In the lab, BaAl2O4 (P6322) shows a volume of 14.88 Å³/atom (diffraction).
Task: estimate the r²SCAN result for BaAl2O4 in Ama2.
Answer: atomic volume 15 Å3/atom

Q: What does PET-OMat-S (machine-learned potential) give for Co$_{4}$Ni$_{4}$Si$_{3}$Ge in Pm, No. 6?
A: The atomic volume is 11 Å3/atom.

Task: estimate the PET-OMat-S (machine-learned potential) result for MgHgPbGeAs4 in C2.
Answer: atomic volume 28 Å3/atom

Task: estimate the PBEsol result for RbFr$_{4}$Br$_{5}$ in Immm, No. 71.
Answer: atomic volume 48 Å3/atom

Task: estimate the PBEsol result for Al$_{4}$Cu$_{4}$Pd$_{4}$Ti$_{2}$ZrHf in I$\bar{4}$2m, No. 121.
Answer: atomic volume 15 Å3/atom

Experiment gives NiSi (Pnma) a volume of 12.10 Å³/atom (diffraction).
Task: estimate the r²SCAN result for NiSi in P4/mmm.
Answer: atomic volume 11 Å3/atom

Q: What does PBEsol give for GaAl$_{2}$In$_{3}$As$_{3}$Sb$_{3}$ in P31m, No. 157?
A: The atomic volume is 29 Å3/atom.

Task: estimate the r²SCAN result for NbHfCN in P3m1, No. 156.
Answer: atomic volume 11 Å3/atom

Experiment gives Mo2S3 (P21/m) a volume of 16.48 Å³/atom (diffraction).
Task: estimate the SevenNet-l3i5 (machine-learned potential) result for Mo$_{2}$S$_{3}$ in P2$_{1}$/m, No. 11.
Answer: atomic volume 17 Å3/atom

Task: estimate the PBEsol result for Pt$_{2}$YGe$_{2}$ in P4/nmm, No. 129.
Answer: atomic volume 18 Å3/atom

Q: What does r²SCAN give for BaGe3 in I4/mmm?
A: The atomic volume is 25 Å3/atom.

Task: estimate the HISS result for Sn$_{4}$TeSe$_{3}$ in Pm$\bar{3}$m, No. 221.
Answer: atomic volume 28 Å3/atom

Task: estimate the PET-MAD-S 1.6 (machine-learned potential) result for Sc$_{2}$Y$_{3}$ in C2/c, No. 15.
Answer: atomic volume 30 Å3/atom

Q: What does Stillinger-Weber (force field) give for Cd$_{6}$S$_{2}$Se$_{3}$Te in P31m, No. 157?
A: The atomic volume is 28 Å3/atom.

Q: What does r²SCAN give for NbTiSi in Ima2, No. 46?
A: The atomic volume is 16 Å3/atom.

In the lab, SnSe2 (P-3m1) shows a volume of 25.73 Å³/atom (diffraction).
Task: estimate the r2SCAN+D3(BJ) result for SnSe$_{2}$ in R$\bar{3}$m, No. 166.
Answer: atomic volume 27 Å3/atom

Task: estimate the rVV10 result for Sb6STe8 in Cm.
Answer: atomic volume 33 Å3/atom

Task: estimate the r²SCAN result for Au$_{3}$AgC$_{4}$N$_{4}$S$_{4}$ in P1, No. 1.
Answer: atomic volume 19 Å3/atom

Experiment gives In2S3 (R-3c) a volume of 21.83 Å³/atom (diffraction).
Q: What does rVV10 give for In$_{2}$S$_{3}$ in Pbam, No. 55?
A: The atomic volume is 25 Å3/atom.

Q: What does PET-MAD-S 1.6 (machine-learned potential) give for Fr2SnI4 in I4/mmm?
A: The atomic volume is 53 Å3/atom.

Task: estimate the AM05 result for Mn$_{2}$SrSi$_{2}$ in Fmmm, No. 69.
Answer: atomic volume 17 Å3/atom

Task: estimate the MACE-MPA-0 (machine-learned potential) result for Bi$_{2}$Mn$_{2}$Ba in I4/mmm, No. 139 (remark: not the ground state).
Answer: atomic volume 28 Å3/atom

Task: estimate the r²SCAN result for GaInSc$_{4}$Y$_{2}$C$_{2}$ in I4/mmm, No. 139.
Answer: atomic volume 20 Å3/atom

Q: What does PET-OMat-S (machine-learned potential) give for Ge5Se3S3 in Cm?
A: The atomic volume is 23 Å3/atom.